C6H6IP (P21/m), -1.6% uniaxial strain along [010] by optB88-vdW => m_h* (harmonic average over directions) 2.848 m_0
SrAu3Ga2 (P6/mmm) by LDA => ΔH_f -0.52 eV/atom
Bi2GaS4I (C2/m), on the lattice of Bi2InS4I by r2SCAN => electron band mass 0.47 m_0
Co2Al3 (I4/mmm), at 4.5 GPa by PBEsol => average DOS within approximately ±0.2 eV of the Fermi level 0.474 states/eV per atom, degree of spin polarisation around E_F -6.45 %, maximum atom-resolved spin moment 0.510 Bohr magnetons, E_MAE (easy axis > 0) 0.010 meV atom⁻¹, MAE per unit volume (positive for easy-axis anisotropy) 0.134 MJ/m³, m_L (most magnetic element) 0.023 Bohr magnetons
Sc2TiAs3 (I4/mmm) by PET-OMat-S (machine-learned potential) => G_VRH 53.14 GPa, Hill-averaged Young's modulus 133.7 GPa, c11 159.5 GPa, c12 85.69 GPa, c13 29.55 GPa, c33 220.2 GPa
Ni2GaSnAl (P21/m) by LDA => computed band gap 0.00 eV
Zr3PtPdNiAl3 (P-62m) by r2SCAN => a 7.076 Å, lattice parameter c 7.093 Å, D_calc 7.718 g/cm³, avg. NN distance r_NN 2.637 Å
Ca2BiSbO6 (R-3) by HSE06 => cell volume per atom 14.1 Å³ per atom
anti-NiAs-type NbN by optB88-vdW => cell volume per atom 10.8 Å³ per atom [experiment: volume = 10.55 Å³/atom (diffraction)]
V2Pd3Au3 (Fmmm) by PBEsol => cell volume per atom 15.3 Å³ per atom
Heusler Co2MnGa by PBEsol => magnetization M 1.02 μB per atom [experiment: saturation moment per atom = 1 μB (L21 full Heusler, single crystal, SQUID magnetometry)]
C4H9NO2Se (P-1), +1% uniaxial strain along [010] by r²SCAN+D3(BJ) => a 5.181 Å, lattice constant b 5.518 Å, lattice parameter c 11.43 Å, D_calc 2.001 g/cm³, avg. NN distance r_NN 1.152 Å, smallest first-neighbour distance of selenium 1.468 Å
Sc6MnGeN (F-43m) by HSE06 (remark: doubtful: it includes the strain energy of another functional's geometry) => ΔH_f -0.67 eV/atom
MgB2GeN4 (I-42m) by PBEsol => c33 469.1 GPa, c44 164.8 GPa, Voigt-Reuss-Hill Poisson ratio ν_VRH 0.259, longitudinal sound velocity v_l (polycrystalline) 10.13 km s⁻¹, transverse acoustic velocity v_T in polycrystalline form 5.781 km s⁻¹, Debye temperature from elastic wave velocities 937.9 K
ordered Cd0.25Hg0.75S (P-43m), +1.5% biaxial strain in the (110) plane by PBEsol => cell volume per atom 25.7 Å³ per atom
Sr2CaB2Se6 (C2/m) by r2SCAN => m_h* (harmonic average over directions) 0.592 m_0
Zr2AgNi3In2 (P-4m2), -1.5% uniaxial strain along [001] by HSE06 => cell volume per atom 16.3 Å³ per atom
Be8CoIrAl2 (P-4m2) by r2SCAN => m_h* (harmonic average over directions) 0.298 m_0, 50th-percentile optical transition energy 2.984 eV
CrCoGe (P-62m) by PET-OMat-S (machine-learned potential) => ΔH_f -0.08 eV/atom
Cr5Re2 (I4/mmm) by PBEsol => cell volume per atom 12.1 Å³ per atom
MgHfN2 (P3m1), -1% biaxial strain in the (11-20) plane by PET-MAD-S 1.6 (machine-learned potential) => cell volume per atom 12.2 Å³ per atom
MnGa2Se4 (I-4), -0.5% uniaxial strain along [001] by PBEsol => maximum atom-resolved spin moment 4.061 Bohr magnetons, 50th-percentile optical transition energy 4.399 eV, energy difference ΔE with respect to the unstrained lattice 0.087 meV atom⁻¹, uniaxial stress (tension positive) -0.164 GPa [experiment: unstrained MnGa2Se4 (I-4): ordered moment = 4.8 μB (for Mn, neutron powder diffraction at 4.2 and 3 K)]
TiPt4Cu (F-43m) by r²SCAN-L => average DOS within approximately ±0.2 eV of the Fermi level 0.559 states/eV per atom
BaAl4 (I4/mmm) by PBEsol => average DOS within approximately ±0.2 eV of the Fermi level 0.279 states/eV per atom